Ti3Pd2PtIn3 intermetallic (space group #189) (+3.6% strain applied along the [0001] axis) was studied in HISS (remark: doubtful), where its ΔE vs. the undeformed cell equals 6.833 meV atom⁻¹ and its tension-positive uniaxial stress equals 2.939 GPa.

praseodymium oxysulphide (space group #164) was studied in r2SCAN+D4, where its maximum atom-resolved spin moment equals 1.846 μB.

chlorothiazide form I (C7H6ClN3O4S2) (under biaxial strain of +1.5% in the (001) plane) was studied in r2SCAN+D3(BJ) (remark: doubtful), where its hole eff. mass (directional harmonic avg.) equals 5.333 m_e.

Within HSE06, ordered SrMg0.25Zn0.75 (space group #139) (remark: doubtful: it includes the strain energy of another functional's geometry) is found to have a ΔE vs. P4/mmm order of -1.532 meV atom⁻¹.

Within r2SCAN, Sb4N6Se (space group #58) is found to have a hole eff. mass (directional harmonic avg.) of 1.846 m_e, an isotropic shear modulus μ (Hill approximation) of 16.49 GPa, a Hill Young's modulus EH of 42.41 GPa, an isotropic Poisson ratio (VRH) of 0.286 and an aggregate compressional wave velocity VP of 3.446 km s⁻¹.

Within r2SCAN, Ni4CuAgIn6 intermetallic (space group #10) (+0.8% strain applied along the [100] axis) is found to have a mean density of states in a window of roughly ±0.4 eV centred on EF of 0.434 states/eV per atom, a ΔE vs. the undeformed cell of 0.479 meV atom⁻¹ and a tension-positive uniaxial stress of 1.073 GPa.

Within AK13, ordered In0.5Al0.5N (space group #156) is found to have an electron band mass of 0.23 m_e.

orthorhombic calcium zirconium trioxide (space group #62) was studied in PBEsol, where its ΘD (elastic) equals 623.3 K.

Within PBEsol+DMFT, L10 FeNi (space group #123) (strained +3.38% in shear between [001] and [100]) is found to have a maximum dynamically screened moment of a d shell in the paramagnetic state of 2.078 μB and a maximum equal-time d-shell moment of 2.499 μB.

Within MACE-MPA-0 (machine-learned potential), Sr2Ag2MnO2Se2 (space group I4/mmm) is found to have a c44 of 22.59 GPa, an isotropic Poisson ratio (VRH) of 0.285, an aggregate compressional wave velocity VP of 3.982 km s⁻¹, a transverse wave speed cT in a polycrystalline solid of 2.185 km s⁻¹ and a ΘD (elastic) of 269.6 K.

Within PET-OMat-S (machine-learned potential), Ti4CoCu8Al3 intermetallic (space group #123) (ε_biax = +1.6% in the (001) plane, all other strains zero) is found to have a ΔE vs. the undeformed cell of 5.333 meV atom⁻¹ and a mean in-plane stress σ∥ (positive = tensile) of 3.799 GPa.

1T-hafnium(IV) selenide (space group #164) was studied in optPBE-vdW, where its isotropic shear modulus μ (Hill approximation) equals 20.10 GPa, its Hill Young's modulus EH equals 49.15 GPa, its relative total energy (Pnma phase taken as zero) equals -259.9 meV atom⁻¹ and its isotropic Poisson ratio (VRH) equals 0.223.

Within r2SCAN, ScAsO3 (space group #160) is found to have a formation enthalpy of -2.5 eV/atom.

Within PBEsol, potassium lanthanum zirconium oxide (KLaZr2O6) (space group #123) is found to have an electron band mass of 0.56 m_e.

Within MACE-MPA-0 (machine-learned potential), iron arsenide (Fe3As) (space group #194) is found to have a B0 of 118 GPa.

titanium vanadium cobalt germanide (TiV3Co4Ge4) (space group #6) was studied in r2SCAN, where its crystal density equals 7.853 g/cm3, its average distance from each atom to its closest neighbor equals 2.387 angstrom, its a-axis lattice constant equals 6.059 angstrom, its lattice parameter b equals 3.669 angstrom, its c equals 6.915 angstrom and its interaxial angle β in the conventional cell equals 90.42 °.

PbSnBeMgAs4 (space group #5) (C2 ordering) was studied in MACE-MPA-0 (machine-learned potential), where its isotropic shear modulus μ (Hill approximation) equals 19.86 GPa, its Hill Young's modulus EH equals 53.30 GPa, its frequency of the highest optical mode at Γ in the computed cell equals 496.9 cm^-1, its ΔE vs. I-4 order equals -7.469 meV atom⁻¹, its isotropic Poisson ratio (VRH) equals 0.342 and its aggregate compressional wave velocity VP equals 3.959 km s⁻¹.

magnesium aluminum selenide (Mg2Al2Se5) (space group #164) (pressurized to 2 GPa) was studied in LDA, where its hole eff. mass (directional harmonic avg.) equals 0.575 m_e.

mercury aluminum selenide (Hg3Al2Se6) (space group #146) was studied in PBEsol, where its mean atomic volume equals 27 Å³ per atom.

Sc4RuCo intermetallic (space group #123) (ε_biax = +1.5% in the (001) plane, all other strains zero) was studied in SevenNet-0 (machine-learned potential), where its ΔE vs. the undeformed cell equals 5.716 meV atom⁻¹ and its mean in-plane stress σ∥ (positive = tensile) equals 3.062 GPa.

tungsten silicide (space group #62) (under biaxial strain of +1.6% in the (001) plane) was studied in HSE06, where its mean density of states in a window of roughly ±0.4 eV centred on EF equals 0.066 states/eV per atom, its ΔE vs. the undeformed cell equals 10.16 meV atom⁻¹ and its mean in-plane stress σ∥ (positive = tensile) equals 7.050 GPa.

Ni7Pt2 (space group P-62m) was studied in PBEsol+DMFT, where its maximum dynamically screened moment of a d shell in the paramagnetic state equals 0.371 μB, its maximum equal-time d-shell moment equals 1.057 μB and its quasiparticle mass enhancement equals 2.109.

Within PBEsol, rubidium ytterbium oxide (RbYbO2) (space group #166) is found to have a mean atomic volume of 16 Å³ per atom. In experiments on it, the volume is 16.15 Å³/atom (diffraction).

Within PET-OMAD-S (machine-learned potential), GaBN2 (space group R3m) (remark: without LO-TO splitting) is found to have a maximum zone-center phonon frequency (no LO-TO splitting) of 1059 cm^-1.